First-principles data

[LDA+U] AuCuBa₄As₂ [P4/mmm]: mean atomic volume = 28.7 A^3/atom
[rev-vdW-DF2] ReVMo₂Te₈ [Imm2]: E_f = -0.21 eV/atom
[DFT (PBEsol)] Co3Ni2Cu [C2/m]: electronic DOS in a window of about ±0.2 eV centered on the Fermi energy = 1.001 states/eV per atom, near-E_F spin polarization = -67.67 %, largest local magnetic moment (spin contribution) = 1.603 μB
[DFT (r2SCAN)] Cr3GaC2 [P63/mmc]: bulk elastic modulus = 181 GPa
[DFT (r2SCAN)] Al8P5As3 [Amm2], on the lattice of Al8P5Sb3: bulk elastic modulus = 55 GPa
[hybrid DFT (HSE06)] Zn₃CdS₂Se₂ [Pmm2]: calculated energy gap = 2.23 eV
[DFT (PBEsol)] AgLi₂F₃ [P3̄m1], at 3 GPa (remark: doubtful: two programs disagree under PBEsol): hole eff. mass (directional harmonic avg.) = 2.562 m0
[r2SCAN+rVV10] TaMoCo5Cu [P4/mmm]: electronic DOS in a window of about ±0.2 eV centered on the Fermi energy = 0.314 states/eV per atom, near-E_F spin polarization = -13.67 %, largest local magnetic moment (spin contribution) = 0.943 μB
[DFT-LDA] PtIrSr₂Si₂ [P4̄m2], +5.4% shear strain between [100] and [001]: electronic DOS in a window of about ±0.2 eV centered on the Fermi energy = 0.333 states/eV per atom
[HSE06+D3] C₁₃H₁₀N₄Se₅ [C2] (remark: doubtful: the cells may differ in a second way, such as a distortion that only some of them made, so their differences needn't come from the stated change): calculated smallest direct gap = 1.632 eV
[hybrid DFT (HSE06)] CuCo₃WTa [R3m]: mean atomic volume = 13.1 A^3/atom
[HSEsol] Co5Ni [Cmmm], +0.8% uniaxial strain along [100]: calculated energy gap = 0.00 eV
[rVV10] Sc₆SnTe₁₀ [R3̄m], +1.5% biaxial strain in the (0001) plane: mean atomic volume = 31.7 A^3/atom
[DFT (PBEsol)] ReFe2Si3 [Cmmm]: electronic DOS in a window of about ±0.2 eV centered on the Fermi energy = 0.667 states/eV per atom, near-E_F spin polarization = -35.93 %, Hill-averaged shear modulus G_H = 98.63 GPa, E_Hill = 252.3 GPa, largest local magnetic moment (spin contribution) = 1.539 μB, E_MCA (positive: easy axis, negative: easy plane) = -0.233 meV atom⁻¹
[PET-MAD-S 1.6 (machine-learned potential)] WZr₂C₂ [P4/mbm]: mean atomic volume = 13.1 A^3/atom
[DFT (PBEsol)] Fe₅Eu [P6/mmm]: mean atomic volume = 13.7 A^3/atom
[PET-OMat-S (machine-learned potential)] HgCd₂PbSe₄ [C2]: mean atomic volume = 32.7 A^3/atom
[SevenNet-0+D3(BJ) (machine-learned potential)] HfSi₅N₈ [F4̄3m]: E_f = -1.11 eV/atom
[BLYP] TiC [P63/mmc], at 8 GPa: mean atomic volume = 10.7 A^3/atom [experiment: TiC (Fm-3m) at ambient pressure: volume 10.13 Å³/atom (diffraction)]
[DFT (r2SCAN)] nickel digermanide [Cmce], +1% biaxial strain in the (010) plane (remark: doubtful): total energy per atom referenced to zero strain = 2.003 meV atom⁻¹
[AM05] TlPbGeO3F [P-6m2], at 15 GPa: calculated energy gap = 1.66 eV
[DFT (r2SCAN)] In₅C₃N [P6₃mc]: Hill-averaged shear modulus G_H = 55.07 GPa, E_Hill = 142.0 GPa, single-crystal elastic constant C11 = 201.4 GPa, single-crystal elastic constant C12 = 99.71 GPa, single-crystal elastic constant C13 = 59.68 GPa, single-crystal elastic constant C33 = 179.1 GPa
[HSE06+D3] W₃S₂Se₄ [P3m1], +0.5% uniaxial strain along [11-20]: effective mass of electrons = 0.36 m0
[DFT (PBEsol)] Co₂U [Fd3̄m]: lowest optical-branch frequency at the BZ center (negative for an imaginary mode) = 75.61 cm^-1
[HISS] AlFe₂Hf [Fm3̄m], -1% uniaxial strain along [110]: electronic DOS in a window of about ±0.2 eV centered on the Fermi energy = 0.376 states/eV per atom, near-E_F spin polarization = -99.07 %, largest local magnetic moment (spin contribution) = 0.680 μB
[DFT (r2SCAN)] SrMgAg2In2 [P-3m1]: calculated energy gap = 0.00 eV
[DFT (PBEsol)] Ni₂CrMn₅Mo₄ [C2/m]: bulk elastic modulus = 296 GPa
[DFT (PBEsol)] iron(II) pyrophosphate [P2₁/c]: mean atomic volume = 10.8 A^3/atom [experiment: volume 10.37 Å³/atom (296 K, diffraction)]
[mBEEF] Fe3Ni5 [R-3m]: magnetic moment per atom = 1.48 μB per atom
[DFT-LDA] ordered VCl₀.₅I₂.₅ [Amm2]: electronic DOS in a window of about ±0.2 eV centered on the Fermi energy = 0.720 states/eV per atom, near-E_F spin polarization = 88.85 %, largest local magnetic moment (spin contribution) = 2.066 μB
[SG4] CdNiC₆N₆ [Fm3̄m]: Hill-averaged shear modulus G_H = 10.94 GPa, E_Hill = 30.48 GPa, single-crystal elastic constant C11 = 89.88 GPa, single-crystal elastic constant C12 = 26.25 GPa, single-crystal elastic constant C44 = 4.30 GPa
[SevenNet-0 (machine-learned potential)] Sc₄N₂Se₃ [C2/m]: E_f = -1.77 eV/atom